{"formula": "ZnHgSn2O6", "sg": "R3", "xc": "GGA-PBEsol", "volume [Å³ per atom]": 12.0}
{"formula": "AlBN₂", "sg": "Pmc2₁", "case": "biaxial ε∥ = -1.2%, (100) plane", "xc": "PET-OMat-S (machine-learned potential)", "volume [Å³ per atom]": 8.0}
{"formula": "Cd4SSe3", "sg": "Pm", "case": "+1.6% biaxial strain in the (001) plane", "xc": "HSE", "longest distance from S to its first shell of neighbours [Å]": 2.597, "strain normal to the (001) plane [%]": -1.662}
{"formula": "ScCeSi", "sg": "I4/mmm", "case": "(001) biaxial strain, ε∥ = -3%, ε⊥ = 0", "xc": "GGA-PBEsol", "density of states within about 0.2 eV of the Fermi level [states/eV per atom]": 2.821, "spin polarisation near the Fermi level [%]": 34.39, "largest spin moment on one atom [μB]": 0.390, "energy relative to the unstrained cell [meV/atom]": 17.75, "mean in-plane stress, positive in tension [GPa]": -4.756, "lab value": "unstrained ScCeSi (P-1): ordered moment 1.51 μB (for Ce, 1.5 K, neutron powder diffraction)"}
{"formula": "CdBeSSe", "sg": "Pmm2", "xc": "GGA-PBEsol", "transverse speed of sound in a polycrystal [km/s]": 2.488, "elastic Debye temperature [K]": 303.3}
{"formula": "Mg₂SiGeAs₄", "sg": "I-4", "xc": "r²SCAN", "mean electron effective mass [electron masses]": 0.53}
{"formula": "D022 Al₃Zr", "sg": "I4/mmm", "xc": "HSE", "remark": "without LO-TO splitting", "highest zone-center phonon frequency [cm⁻¹]": 345}
{"formula": "ScInPbCl6", "sg": "P312", "xc": "GGA-PBEsol", "bulk modulus [GPa]": 17}